PBEsol predicts that BeWO4 (F-43m, #216) has a computed minimum direct band gap of 4.910 eV. GW (G0W0@PBE) predicts that 2H-SnS2 (P-3m1, #164) has a computed minimum direct band gap of 2.425 eV. Experiment gives it a smallest direct gap of 2.88 eV (CdI2 type (C6), direct transition, optical absorption). PBEsol+D3 predicts that hexagonal La2O2S has a computed minimum direct band gap of 3.356 eV. LDA gives ScInN2 (R3m, #160) (at 2.5 GPa) a computed minimum direct band gap of 1.412 eV. HSE06@PBE gives antifluorite Na2O a computed minimum direct band gap of 3.508 eV. HSE06@PBE predicts that CuAu-ordered InGaP2 (P-4m2) (+3% biaxial strain in the (001) plane, other dimensions held) has a computed minimum direct band gap of 1.387 eV. Measurements on unstrained Ga0.5In0.5P (alloy, F-43m) find a band gap of 1.9 eV (298 K, direct, random alloy (disordered Ga/In)). WC predicts that rhombohedral YOF (R-3m, #166) (at 10 GPa) has a computed minimum direct band gap of 5.062 eV. In the lab, YOF (R-3m) at ambient pressure shows a band gap of 7.2 eV (powder). PBE+D3 gives B2AsSb (R3m) (-1.5% uniaxial strain along [0001]) a computed minimum direct band gap of 1.383 eV. PBE predicts that alpha-GeTe has a computed minimum direct band gap of 0.748 eV. GW (G0W0@PBE) predicts that BN (F-43m, #216) ((111) plane strained biaxially by +1%) has a computed minimum direct band gap of 10.81 eV. When BN (hexagonal (layered), P63/mmc) is measured, the smallest direct gap is 6.42 eV (film, 300 K, photocurrent excitation spectroscopy). PBE0 gives zinc-blende SiGe (-1.5% biaxial strain in (001), no Poisson relaxation) a computed minimum direct band gap of 3.750 eV. r2SCAN predicts that Al2BAs3 (I-4m2, #119) ((110) plane strained biaxially by -1.5%) has a computed minimum direct band gap of 1.026 eV.